First-principles data

As measured, unstrained SnS2 (P-3m1) has a highest zone-centre phonon of 339 cm⁻¹ (single crystal, room-temperature far-infrared reflectivity). r2SCAN+D3(BJ) gives 2H-SnS2 [P-3m1] (+1.6% uniaxial strain along [11-20]) (remark: without LO-TO splitting) a highest phonon wavenumber at q = 0 (without LO–TO splitting) of 341 cm-1. LDA predicts that rhombohedral Ag2TeCl6 [R-3] (remark: without LO-TO splitting) has a highest phonon wavenumber at q = 0 (without LO–TO splitting) of 265 cm-1. rVV10 gives monoclinic Hf2SnSSe5 [Cm] (uniaxial strain ε = +2% along [010]) (remark: without LO-TO splitting) a highest phonon wavenumber at q = 0 (without LO–TO splitting) of 277 cm-1. LDA gives cubic SrBaAgBi [F-43m] (remark: without LO-TO splitting) a highest phonon wavenumber at q = 0 (without LO–TO splitting) of 102 cm-1.